GW (G0W0@PBE) run on cinnabar-type HgTe finished: calculated E_gap = 1.06 eV; vs experiment: HgTe (F-43m): band gap = 0 eV (a semimetal, at an unstated temperature)
LDA run on Ti2ZrHfGe4Si4 in C222 finished: electronic DOS in a window of about ±0.4 eV centered on the Fermi energy = 0.367 states/eV per atom
r2SCAN run on TaTiC2 in R-3m, at the lattice parameters of ZrTaC2 finished: average distance from each atom to its closest neighbor = 2.288 angstrom, average Ti-site bond length (6 nearest neighbors) = 2.295 angstrom
PBE run on B2 CsCl finished: ε(0) = 10.0; vs experiment: static permittivity = 7.2 (infrared reflectivity oscillator fit)
LDA run on VBiLi2O6 in P4/m, at the lattice parameters of Li2BiNbO6 (remark: doubtful) finished: electronic DOS in a window of about ±0.2 eV centered on the Fermi energy = 0.176 states/eV per atom
rev-vdW-DF2 run on CdZnSe2 in P-3m1 finished: density = 5.391 g cm⁻³, average distance from each atom to its closest neighbor = 2.570 angstrom, unit-cell parameter a = 4.256 angstrom, cell length c = 13.19 angstrom, average Se-site bond length (4 nearest neighbors) = 2.623 angstrom
PBE run on HgCd2S3 in P3m1, (0001)-plane biaxial strain: -1% finished: lowest zone-centre optic mode frequency (negative when imaginary) = 28.14 1/cm
r2SCAN run on MgFBr in P63/mmc, +2.4% uniaxial strain along [1-100] finished: average transverse strain = -1.123 %
PBE run on Y2Tl2S3O in Pm finished: directionally averaged hole effective mass (harmonic mean) = 0.444 mₑ
PBE+U run on VPdRb3O4 in Cmcm finished: unit-cell parameter a = 6.480 angstrom, lattice parameter b = 10.11 angstrom, cell length c = 11.17 angstrom
PET-OMat-S+D3(BJ) (machine-learned potential) run on MgZn5O6 in P3m1, -3% uniaxial strain along [1-100] finished: volume per atom = 12.0 Å^3/atom
PET-MAD-S 1.6+D3(BJ) (machine-learned potential) run on CdMgSSe in R3m finished: volume per atom = 25.3 Å^3/atom
PBE run on VTa3S10 in Pmm2, under an applied pressure of 1 GPa finished: unit-cell parameter a = 4.602 angstrom, lattice parameter b = 8.813 angstrom, cell length c = 7.540 angstrom, density = 4.965 g cm⁻³, average distance from each atom to its closest neighbor = 2.312 angstrom, distance from tantalum to the closest atom in its first coordination shell = 2.245 angstrom
r2SCAN+D3(BJ) run on ScSbSeTe2 in P21/m, (001)-plane biaxial strain: -4.5%, cell clamped out of plane (remark: doubtful) finished: electron band mass = 0.62 mₑ
PBE run on Ni5Ti3P4 in Pm finished: net spin moment = 0.00 μB/atom
SevenNet-0 (machine-learned potential) run on Mn3Fe3Ni2 in P4mm finished: compression modulus = 265 GPa
LDA run on TaSbO5 in Pm, (100)-plane biaxial strain: +1.6% finished: calculated E_gap = 1.23 eV
SevenNet-l3i5 (machine-learned potential) run on Al10CuPt4 in I4/mmm, +2.4% axial strain in the [110] direction finished: volume per atom = 17.3 Å^3/atom
r2SCAN run on ZrLi4S3O in Cmc21, +1.6% strain along [100], no Poisson relaxation finished: calculated smallest direct gap = 2.987 eV
PBE run on In4PAs2Sb in Aem2 finished: density = 5.202 g cm⁻³, average distance from each atom to its closest neighbor = 2.666 angstrom, unit-cell parameter a = 8.837 angstrom, lattice parameter b = 8.825 angstrom, cell length c = 12.47 angstrom
r2SCAN+rVV10 run on Pt2Mn5Re in P4/mmm, (001)-plane biaxial strain: +3% finished: net spin moment = 1.08 μB/atom
PBE run on Ag3Zn3Sn2 in Pmm2, +2.25% shear strain between [010] and [001] finished: total energy per atom referenced to zero strain = -0.081 meV per atom, shear stress = 0.014 GPa
HSE06@PBE run on LuNaO2 in I41/amd finished: calculated smallest direct gap = 5.879 eV
PBE+D3(BJ) run on chalcopyrite AlLiTe2 finished: volume per atom = 28.8 Å^3/atom
PBE run on Zr2NTe in Pmm2 finished: unit-cell parameter a = 3.284 angstrom, lattice parameter b = 3.434 angstrom, cell length c = 6.555 angstrom, density = 7.280 g cm⁻³, average distance from each atom to its closest neighbor = 2.533 angstrom, distance from zirconium to the closest atom in its first coordination shell = 2.374 angstrom
PBEsol run on anatase TiO2 in I41/amd, (110)-plane biaxial strain: -0.5% finished: perpendicular strain ε_⊥ along the (110) normal = 0.547 %
PBEsol run on GeSi3 in P-4m2 finished: volume per atom = 20.6 Å^3/atom
PBEsol run on BiRbTe2 in P63/mmc finished: lowest zone-centre optic mode frequency (negative when imaginary) = 22.57 1/cm
HSE06 run on GeSb2Te4, two-dimensional (2D) nanosheet, uniaxial strain of +2% parallel to the shortest primitive vector finished: calculated smallest direct gap = 0.620 eV
PBEsol run on TiGe in F-43m finished: volume per atom = 23.9 Å^3/atom
PBE run on GaIn3Sb4 in P-43m (remark: doubtful) finished: lowest zone-centre optic mode frequency (negative when imaginary) = 38.47 1/cm
rev-vdW-DF2 run on SnC in R3m finished: density = 6.239 g cm⁻³, average distance from each atom to its closest neighbor = 2.169 angstrom, unit-cell parameter a = 3.568 angstrom, cell length c = 18.93 angstrom, average Sn-site bond length (3 nearest neighbors) = 2.169 angstrom